Calculated properties

Q: What does r²SCAN give for copper(II) ferrite (space group #160)?
A: The mean atomic volume is 10 Å³/atom.

Task: estimate the r²SCAN result for RuTiAgBaO6 (space group #216).
Answer: mean atomic volume 12 Å³/atom

Q: What does r2SCAN+rVV10 give for Cs2Ra2SbBr3 (space group R-3m)?
A: The mean atomic volume is 46 Å³/atom.

Task: estimate the r²SCAN result for CdEuO2 (space group #166).
Answer: mean atomic volume 15 Å³/atom

Q: What does r²SCAN give for InLaBa2O5 (space group #111)?
A: The mean atomic volume is 19 Å³/atom.

Task: estimate the PBE result for sodium cyanate (space group #144).
Answer: mean atomic volume 21 Å³/atom

Task: estimate the PBE result for beryllium diboride (space group #194).
Answer: mean atomic volume 7 Å³/atom

Q: What does r²SCAN give for Be5B2F16 (space group #5)?
A: The mean atomic volume is 11 Å³/atom.

Task: estimate the PBE result for CuCs5O3 (space group #123).
Answer: mean atomic volume 30 Å³/atom

Task: estimate the PBE result for Re5Ta4 (space group #139).
Answer: mean atomic volume 16 Å³/atom

Q: What does PBE give for BaRuSi (space group P4/nmm)?
A: The mean atomic volume is 29 Å³/atom.

Task: estimate the r²SCAN result for LiNa5 (space group #189).
Answer: mean atomic volume 35 Å³/atom

In experiments on Ba2MgB2O6 (R-3m), the volume is 12.38 Å³/atom (diffraction).
Q: What does r²SCAN give for Ba2MgB2O6 (space group #166)?
A: The mean atomic volume is 12 Å³/atom.

As measured, BiOF (P4/nmm) has a volume of 14.57 Å³/atom (diffraction).
Q: What does PBE give for zavaritskite (BiOF) (space group P4/nmm)?
A: The mean atomic volume is 15 Å³/atom.

Q: What does r²SCAN give for Cs2As4O7 (space group #5)?
A: The mean atomic volume is 22 Å³/atom.

Task: estimate the r2SCAN+rVV10 result for ordered K1.25Na0.75PtAs2 (space group #38).
Answer: mean atomic volume 22 Å³/atom

Task: estimate the r²SCAN result for AuSiP (space group #160).
Answer: mean atomic volume 20 Å³/atom

As measured, BaHI (P4/nmm) has a volume of 28.73 Å³/atom (diffraction).
Task: estimate the r2SCAN+rVV10 result for BaHI (space group P4/nmm).
Answer: mean atomic volume 28 Å³/atom

In the lab, TlInS2 (P63/mmc) shows a volume of 23.63 Å³/atom (diffraction).
Q: What does r2SCANh give for TlInS2 (space group Cmc21)?
A: The mean atomic volume is 29 Å³/atom.

Task: estimate the r2SCAN+rVV10 result for RbCsO (space group #10).
Answer: mean atomic volume 30 Å³/atom

Task: estimate the r²SCAN result for KSb5O12 (space group #160).
Answer: mean atomic volume 15 Å³/atom

Experiment gives MoO5P (Cc) a volume of 12.23 Å³/atom (300 K, diffraction).
Task: estimate the r2SCAN+U result for MoO5P (space group #85).
Answer: mean atomic volume 12 Å³/atom

Task: estimate the r²SCAN result for Co4Y2Ba2O11 (space group #123).
Answer: mean atomic volume 12 Å³/atom

Q: What does r²SCAN give for RuGdGe (space group #62)?
A: The mean atomic volume is 19 Å³/atom.

Experimentally, RuLaBa2O6 (P-1) has a volume of 15.59 Å³/atom (diffraction).
Task: estimate the r²SCAN result for RuLaBa2O6 (space group #1).
Answer: mean atomic volume 16 Å³/atom

Task: estimate the r2SCAN+rVV10 result for RuCoCa2O6 (space group #148).
Answer: mean atomic volume 11 Å³/atom

Task: estimate the r²SCAN result for NiPtO4H2 (space group #43).
Answer: mean atomic volume 8 Å³/atom

Task: estimate the r2SCAN+rVV10 result for platinum diiodide (space group #12).
Answer: mean atomic volume 34 Å³/atom

Q: What does r2SCAN+U+rVV10 give for V2CaO5 (space group #63)?
A: The mean atomic volume is 14 Å³/atom.

Task: estimate the r2SCAN+U+rVV10 result for Ti2LiCl6 (space group #2).
Answer: mean atomic volume 22 Å³/atom

Task: estimate the r²SCAN result for LiCa2OsO6 (space group P21/c).
Answer: mean atomic volume 11 Å³/atom

Task: estimate the r2SCAN0 result for Cs2CaMgF6 (space group Fm-3m).
Answer: mean atomic volume 16 Å³/atom